Calculated properties

CaSiB2O6 (R-3, #148), Li substitutional on Ca by r2SCAN with HSE06 band edges (remark: further charges may be stable) -> emission bandwidth at 300 K for electron capture by a center of charge 0 0.94 eV
CdLi2SiS4 (Pmn21, #31), Li antisite on the Cd site, growth conditions giving the lowest defect formation energy by r2SCAN with HSE06 band edges -> formation energy at the VBM for charge state +1 0.84 eV, formation energy at the VBM for charge state 0 0.93 eV, formation energy at the VBM for charge state -1 1.82 eV
AlB2-type TaB2 (P6/mmm), dilute V solute on Ta's site by r2SCAN meta-GGA -> solution enthalpy at the solid solubility limit -0.20 eV, relaxation volume ΔV_rel -2.6 Å³ per solute atom, magnetic moment of the solute atom 1.2 μ_B
InGaZnO4 (P2/m), Si on Ga's site next to a vacancy of Zn, an ordered alloy by HSE06 hybrid DFT (remark: the host may rearrange around Si_Ga–v_Zn(+2); a lower state of Si_Ga–v_Zn(+2) may be missing; the host may rearrange around v_Zn(+1); a lower state of v_Zn(+1) may be missing) -> binding energy E_b (Si(Ga)^{+1} + Vac(Zn)^{+1} ⇌ (Si(Ga)–Vac(Zn))^{+2}, positive = bound) 0.14 eV
NpCl4 (I41/amd), (100) surface, ending in Cl over NpCl2 by r2SCAN+rVV10 -> surface relaxation Δz of the outer Cl atoms (relative to the slab center, outward positive) -0.22 Å
SnLa (Cmcm, #63), neutral vacant La site, at the La-rich extreme by r2SCAN meta-GGA -> formation energy without structural relaxation 3.08 eV
ceria (CeO2) (Fm-3m), (110) surface, ending in half a plane of CeO2 over CeO2, from the bulk band edges by HSE06 hybrid DFT -> E_vac − E_VBM 6.55 eV; vs expt.: CeO2 (Fm-3m): ionisation energy = 7.55 eV (film, (111) face, photoelectron spectroscopy)
Nb2O3 (R-3), (21-34) surface, ending in Nb2O3 over Nb2O3, from the bulk band edges by r2SCAN meta-GGA -> E_vac − E_VBM 3.20 eV
(111) NaCl-type DySb surface, top layer half a plane of Sb, then Dy by r2SCAN+rVV10 -> work function φ 5.11 eV
(110) CuRhS2O8 surface (C2/m, #12), top layer O, then S and 3 O by r2SCAN meta-GGA -> mean in-plane tensile surface stress 1.5 N/m
Be2C (Fm-3m, #225), vacant Be site by HSE06 hybrid DFT -> trap level E_t − E_v (0/−1) 0.05 eV, trap depth E_c − E_t (0/−1) 1.86 eV, trap level E_t − E_v (−1/−2) 0.19 eV, trap depth E_c − E_t (−1/−2) 1.72 eV
Ba2ZnSb2 (Ibam), Li on Zn's site by HSE06 hybrid DFT -> trap level E_t − E_v (0/−1) 0.02 eV, trap depth E_c − E_t (0/−1) 0.78 eV